Calculated properties

Pb2AlBr7 (space group P31m) / r2SCAN+rVV10 / volume: 35 Å³/atom
B3 aluminum arsenide / GGA-PBE / volume: 24 Å³/atom; vs experiment: volume 22.67 Å³/atom (diffraction)
K₂Pb₂Te₃ (potassium lead telluride) (space group I2₁3) / r2SCAN+rVV10 / volume: 35 Å³/atom
Li₉Fe₅O₁₄ (lithium iron oxide) (space group P1) / r2SCAN+U / volume: 9 Å³/atom
Ti2Te2S (space group P-3m1) / rev-vdW-DF2 / volume: 22 Å³/atom
vacancy-ordered double perovskite rubidium hexabromoplatinate / HSEsol / volume: 31 Å³/atom
Li3In2I5 (space group C2/m) / r2SCAN+rVV10 / volume: 33 Å³/atom
intermetallic PtAu₃ (space group R-3m) / r2SCAN+rVV10 / volume: 17 Å³/atom
Ca₂CuFeO₃Se (space group P4/nmm) / r²SCAN / volume: 14 Å³/atom
Mn4FeIr (space group Cmmm) / r²SCAN / volume: 13 Å³/atom
YNiBC (space group P4/nmm) / r2SCAN+rVV10 / volume: 12 Å³/atom
Sr3Pd5Zn4 (space group C2/m) / r²SCAN / volume: 19 Å³/atom
CaZrSi₂O₇ (space group C2) / HSE / volume: 12 Å³/atom; vs experiment: volume 12.38 Å³/atom (diffraction)
Li₆NBrCl₂ (space group C2/m) / HSE / volume: 17 Å³/atom
Tl₂GeS₃ (space group P-1) / r2SCAN+rVV10 / volume: 26 Å³/atom
LiNi₃O₄ (lithium nickel oxide) (space group Immm) / r2SCAN+U / volume: 9 Å³/atom